DFT results

ordered Ca₀.₅Sr₀.₅TiO₃ (P4/mmm) / LAK / calculated electronic band gap 2.43 eV
Rb₄HCl₃ (P4/mmm), -1.5% biaxial strain in the (100) plane / GGA-PBEsol / average volume per atom 32.8 Å3/atom
TiTa₃Co₈ (P-4m2) / MACE-MPA-0 (machine-learned potential) / average volume per atom 12.7 Å3/atom
ordered Ba₀.₅Ca₀.₅MnO₃ (P-6m2) / GGA-PBE (remark: not the ground state) / average volume per atom 13.2 Å3/atom
Ge2SSe (Pmn21) / GW (G0W0 from PBE) / calculated Eg (direct) 1.426 eV [experimental value: Ge2SSe (alloy, Pnma): smallest direct gap = 1.38 eV (polarised absorption and photoreflectance)]
Cd₅ZnS₆ (R3), -3% biaxial strain in the (0001) plane / GGA-PBE / me* 0.14 m_0
CePdBi (F-43m) / GGA-PBEsol / net magnetization 0.33 μB per atom
ZnO (F-43m) / GW (G0W0 from PBE) / calculated Eg (direct) 1.701 eV [experimental value: band gap = 3.27 eV (zinc blende)]
delta′-Ti₂N, -1.5% biaxial strain in the (001) plane / GGA-PBEsol / length of lattice vector a 4.044 Å / length of lattice vector c 8.851 Å / volumetric mass density 5.035 g/cm^3 / avg. NN distance rNN 2.029 Å / minimum distance from N to its nearest neighbors 2.029 Å / longest N–neighbour distance in the first coordination sphere 2.041 Å [experimental value: unstrained Ti2N (I41/amd): a = 4.149, c = 8.786 Å (powder neutron diffraction); unstrained Ti2N (P42/mnm): density = 4.913 g/cm³ (X-ray density)]
Be₂Ge (Fm-3m), +1.5% biaxial strain in the (110) plane / GGA-PBEsol / average volume per atom 12.9 Å3/atom
ordered Hg₀.₂₅Zn₀.₇₅Ba₀.₅Ca₀.₅O₂ (P4/mmm) / GGA-PBEsol / average volume per atom 15.0 Å3/atom
Si₅C₃Ge₂ (I-4m2) / GGA-PBEsol / average volume per atom 13.8 Å3/atom